{"compound": "SbGa5N5As", "space_group": "P3m1", "method": "rev-vdW-DF2", "near-Fermi-level density of states (DOS, window half-width ≈ 0.4 eV) [states/eV per atom]": 0.080}
{"compound": "AgGe2Te3", "space_group": "C2/m", "system": "Immm order", "method": "PBEsol", "near-Fermi-level density of states (DOS, window half-width ≈ 0.4 eV) [states/eV per atom]": 0.403}
{"compound": "C4H6As10", "space_group": "P21/c", "system": "at 2 GPa", "method": "PBEsol+D3(BJ)", "near-Fermi-level density of states (DOS, window half-width ≈ 0.4 eV) [states/eV per atom]": 0.110}
{"compound": "PtTa2SiGe", "space_group": "I4/m", "method": "optB88-vdW", "near-Fermi-level density of states (DOS, window half-width ≈ 0.4 eV) [states/eV per atom]": 0.516}
{"compound": "V2Sc2O7", "space_group": "C2/m", "system": "ferromagnetic (110) sheets with alternating magnetization", "method": "SOGGA", "near-Fermi-level density of states (DOS, window half-width ≈ 0.4 eV) [states/eV per atom]": 0.522, "largest single-site spin moment (m_max) [μB]": 0.000, "energy relative to the solution obtained from ferromagnetic initial spins [meV per V atom]": 209.8}
{"compound": "SnCu2Te3", "space_group": "P21/m", "system": "at the lattice parameters of Cu2TiTe3", "method": "rev-vdW-DF2", "near-Fermi-level density of states (DOS, window half-width ≈ 0.4 eV) [states/eV per atom]": 0.498}
{"compound": "Au2Ni", "space_group": "I4/mmm", "method": "SCAN", "near-Fermi-level density of states (DOS, window half-width ≈ 0.4 eV) [states/eV per atom]": 1.123}
{"compound": "TiMo2WSe8", "space_group": "P3m1", "system": "+1.2% axial strain in the [11-20] direction", "method": "rVV10", "near-Fermi-level density of states (DOS, window half-width ≈ 0.4 eV) [states/eV per atom]": 0.197, "energy relative to the unstrained structure [meV per atom]": 1.268, "uniaxial tensile stress (negative in compression) [GPa]": 1.548}
{"compound": "Ir6WMoGe8", "space_group": "R3", "system": "external pressure of 4 GPa", "method": "r²SCAN", "near-Fermi-level density of states (DOS, window half-width ≈ 0.4 eV) [states/eV per atom]": 0.440}
{"compound": "Al9NiRu2Mo4", "space_group": "P4mm", "system": "at the lattice parameters of Ti4Ru2NiAl9", "method": "HSE12s", "near-Fermi-level density of states (DOS, window half-width ≈ 0.4 eV) [states/eV per atom]": 0.545}
{"compound": "TaMnSe5", "space_group": "P21/m", "system": "+0.75% uniaxial strain along [010]", "method": "EV93", "remark": "not the ground state", "near-Fermi-level density of states (DOS, window half-width ≈ 0.4 eV) [states/eV per atom]": 0.301, "spin polarization near the Fermi level [%]": 59.55, "largest single-site spin moment (m_max) [μB]": 3.607}
{"compound": "Ti4InP3", "space_group": "P63/mmc", "method": "SCAN", "near-Fermi-level density of states (DOS, window half-width ≈ 0.4 eV) [states/eV per atom]": 0.540}
{"compound": "NbW3Ni4Ge4", "space_group": "Pm", "system": "+0.75% biaxial strain in the (001) plane", "method": "HSE03+SOC", "near-Fermi-level density of states (DOS, window half-width ≈ 0.4 eV) [states/eV per atom]": 0.326}
{"compound": "PtPdV6Si4", "space_group": "Pm", "system": "-3% uniaxial strain along [010], other dimensions held", "method": "PBEsol", "near-Fermi-level density of states (DOS, window half-width ≈ 0.4 eV) [states/eV per atom]": 0.753, "energy relative to the unstrained structure [meV per atom]": 11.96, "uniaxial tensile stress (negative in compression) [GPa]": -9.780}
{"compound": "ZrNbSi4C6", "space_group": "Pmm2", "method": "HSE06", "near-Fermi-level density of states (DOS, window half-width ≈ 0.4 eV) [states/eV per atom]": 0.135}
{"compound": "Sc2Y3SiTe5", "space_group": "C2/m", "system": "-1.6% (010) biaxial strain", "method": "r²SCAN+D3(BJ)", "near-Fermi-level density of states (DOS, window half-width ≈ 0.4 eV) [states/eV per atom]": 0.276, "energy relative to the unstrained structure [meV per atom]": 6.946, "average of the two in-plane principal stresses (tension taken as positive) [GPa]": -2.517}
{"compound": "Fe3Si", "space_group": "Fm-3m", "system": "spins alternating (110) planes", "method": "rev-vdW-DF2", "near-Fermi-level density of states (DOS, window half-width ≈ 0.4 eV) [states/eV per atom]": 1.185, "largest single-site spin moment (m_max) [μB]": 2.576, "experiment": "Fe3Si (DO3 ordered, Fm-3m): ordered moment 1.35 μB (for Fe, polarized neutron diffraction)"}
{"compound": "Zr3HfSe6Te2", "space_group": "P3m1", "method": "TPSS", "near-Fermi-level density of states (DOS, window half-width ≈ 0.4 eV) [states/eV per atom]": 0.223}
{"compound": "Ni2Cd", "space_group": "Pnma", "method": "HSE06", "remark": "doubtful: the cell isn't fully relaxed", "near-Fermi-level density of states (DOS, window half-width ≈ 0.4 eV) [states/eV per atom]": 0.321, "spin polarization near the Fermi level [%]": -27.37, "largest single-site spin moment (m_max) [μB]": 0.931}
{"compound": "Cu2Au6Ca3Ba", "space_group": "R3m", "method": "PBEsol", "near-Fermi-level density of states (DOS, window half-width ≈ 0.4 eV) [states/eV per atom]": 0.536}
{"compound": "PtPdLaGe2", "space_group": "C2", "method": "optB88-vdW", "near-Fermi-level density of states (DOS, window half-width ≈ 0.4 eV) [states/eV per atom]": 0.530}
{"compound": "Zr8C4N", "space_group": "P-4m2", "method": "SCAN", "near-Fermi-level density of states (DOS, window half-width ≈ 0.4 eV) [states/eV per atom]": 0.447}
{"compound": "Ni6Ti7", "space_group": "R-3m", "method": "PBEsol", "near-Fermi-level density of states (DOS, window half-width ≈ 0.4 eV) [states/eV per atom]": 1.206, "VRH shear modulus G [GPa]": 76.58, "E_VRH [GPa]": 199.6, "C11 [GPa]": 309.3, "C12 [GPa]": 95.78, "C13 [GPa]": 116.5}
{"compound": "CoW2Ta3", "space_group": "Cmmm", "system": "at the lattice parameters of Ta3W2Mo", "method": "PBEsol", "near-Fermi-level density of states (DOS, window half-width ≈ 0.4 eV) [states/eV per atom]": 0.783, "spin polarization near the Fermi level [%]": 10.01, "largest single-site spin moment (m_max) [μB]": 0.992}